According to GGA-PBE, Ho<sub>3</sub>W<sub>2</sub>B<sub>10</sub> in P6/mmm, hexagonal has a volumetric mass density of 10.40 g/cc, a decomposition energy (negative if stable) of 89 meV/atom and a D(E<sub>F</sub>) of 0.21 per eV per atom.
At the r2SCAN+U, with Eu²⁺ and U = 5 eV level, Eu<sub>2</sub>IBrF<sub>2</sub> in P4mm, tetragonal shows a r2SCAN+U energy of the lowest unoccupied 4f state of 11.8 eV and a top of the occupied 4f states (r2SCAN+U) of 1.2 eV.
At the r²SCAN level, technetium(IV) fluoride (TcF<sub>4</sub>) in Cmce, orthorhombic shows a cell volume per atom of 13.0 A^3/atom.
According to HSE, manganese trifluoride (MnF<sub>3</sub>) in C2/c, monoclinic has a calculated energy gap of 2.35 eV.
At the r2SCAN+D4 level, PNH<sub>3</sub>Cl<sub>3</sub> in P2<sub>1</sub>/m, monoclinic (spin polarisation off) shows a volumetric mass density of 1.77 g/cc.
At the GGA-PBE level, BaSi2 in P4332 shows a net spin moment of 0.00 μB/atom.
According to r²SCAN, CsAgF<sub>6</sub> in R-3, rhombohedral has a cell volume per atom of 17.5 A^3/atom.
At the r2SCAN+rVV10 level, BaMnBeAs<sub>2</sub> in P4/nmm, tetragonal shows a volumetric mass density of 5.50 g/cc, a decomposition energy (negative if stable) of 20 meV/atom and a cohesive energy (E<sub>coh</sub>) of 4.02 eV per atom.
At the r²SCAN level, MgTiPt2As2 in R3m shows a cell volume per atom of 18.1 A^3/atom.
At the HSE level, MgHf<sub>4</sub>S<sub>5</sub> in P6<sub>3</sub>/mmc, hexagonal shows a calculated energy gap of 0.00 eV.
According to PBEsol+DMFT at 600 K, Fe<sub>2</sub>AuF<sub>3</sub> in C2, monoclinic (double counting: following, kelvin: 600) has a share of the density of states projected onto magnetic ions at the poorer gap edge in dynamical mean-field theory (0 if there is no gap or a wide band sets it) of 14 %.
Experimentally, PbHfO3 (perovskite, Pbam) has a band gap of 3.4 eV (optical measurement). According to HSE, PbHfO3 in Imma has a calculated energy gap of 3.19 eV.